DFT results

Compound & Symmetry & Case & experiment & Method & Remark & Ionization potential [eV] \\
\hline
InGaSb2 & P3m1 & (11-20) surface, 4.5 Å film & - & PBEsol & - & 5.0 \\
ordered CdS0.5Se0.5 & #156 & (11-20)-oriented surface, 8.4 Å film & - & PBEsol & - & 6.0 \\
Ge2SSe & Pmc21 & sheet, 1 layer & Ge2SSe (alloy, Pnma): ionisation energy = 5.6 eV (XPS) & HSE06@PBE & - & 5.0 \\
Hf2ZrTiS8 & #10 & 2D sheet, 1 layer & - & r2SCAN+rVV10 & - & 6.6 \\
Sn3ZnO4 & #25 & 2D sheet, 2 layers & - & r2SCAN & doubtful & 5.0 \\
InGa2P2As & Imm2 & (010) surface, 4.0 Å film & - & PBEsol+D3(BJ) & - & 5.0 \\
Mo2S3Se & Pm & sheet, 4 layers & - & SCAN & doubtful & 6.0 \\
Ca2Si2As3Br3 & #8 & (010)-oriented surface, 4.1 Å film & - & PBEsol & - & 5.0 \\
CsTlClI & #99 & (110)-oriented surface, 3.4 Å film & - & r2SCAN & - & 5.1 \\
CdHgSeTe & #160 & (11-20)-oriented surface, 6.7 Å film & - & AM05 & - & 5.2 \\
hexagonal rubidium antimonide & #194 & (0001)-oriented surface, 22.3 Å film & Rb3Sb (P63/mmc): ionisation energy = 2.2 eV (film, effective photoemission threshold of photocathode) & PW91 & - & 1.2 \\
cesium lead bromide & #140 & (100)-oriented surface, 11.9 Å film & CsPbBr3 (orthorhombic perovskite, Pnma): ionisation energy = 5.61 eV (film, UPS) & PBE & - & 5.5 \\
antimony trisulfide & #12 & 2D sheet, 2 layers & - & HSE06@PBE & - & 6.3 \\
GeSiO4 & P21/c & (001) surface, 7.0 Å film & - & HSE06@PBE & - & 8.5 \\
InGaAsSb & #156 & (11-20)-oriented surface, 8.7 Å film & - & PBE & - & 4.9 \\
3R-MoSe2 & R3m & sheet, 2 layers & - & rev-vdW-DF2 & doubtful & 5.3 \\
brucite MgH2O2 & - & 2D sheet, 2 layers & - & HSE06@PBE & - & 5.9 \\
Ge2SiC & #156 & (11-20)-oriented surface, 3.6 Å film & - & RPBE & - & 4.3 \\
ruthenium ditelluride & - & thin film exposing the (010) face, about 13 Å thick, with S for the outermost Te & - & HSE06 & - & 5.3 \\
hexagonal cadmium telluride & - & (11-20)-oriented surface, 13.8 Å film & CdTe (F-43m): ionisation energy = 5.9 eV (photoemission threshold) & PBE+D3(BJ) & - & 5.3 \\
ordered Hf0.5Zr0.5O2 & #14 & (001)-oriented surface, 10.8 Å film & - & PBEsol & - & 6.6 \\
GeSb2Se4 & #160 & 2D sheet, 1 layer & - & optB86b-vdW & doubtful & 5.0 \\
MoSTe & P-3m1 & sheet, 1 layer & - & PBE+D3(BJ) & doubtful & 4.4 \\
ordered CdS0.8Se0.2 & #160 & (11-20)-oriented surface, 6.2 Å film & - & AM05 & - & 5.7 \\
PbF2 & Fm-3m & (111) surface, 3.4 Å film & - & PBEsol & - & 6.7 \\
MgSnI4Br2 & - & 2D sheet & - & LAK & - & 6.9 \\
γ-indium monoselenide & #160 & 2D sheet, 2 layers & - & PBE+D3 & - & 5.6 \\
KCaCO3F & #187 & (11-20)-oriented surface, 7.6 Å film & - & PBEsol & - & 5.8 \\
RbSrCO3F & - & (11-20) film, about 8 Å thick, with S for the outermost O & - & LDA & - & 5.4 \\
tin diselenide & - & neutral Se antisite on the Sn site in a sheet, 36-atom cell & - & PBE & - & 6.0 \\
CuPt-ordered InSb0.5As0.5 & - & (11-20)-oriented surface, 9.1 Å film & - & RPBE & - & 4.6 \\
PbSnBr4 & #12 & 2D sheet, 2 layers & - & LDA & - & 6.7 \\